Simulation summary

crystal  space group  lab value  functional  theoretical energy gap [eV]
strontium orthostannate  P4$_{2}$/ncm, No. 138  Sr2SnO4 (Cmce): optical gap 4.6 eV (roughly, at an unstated temperature, by optical absorption)  GW (G0W0 from r2SCAN)  5.2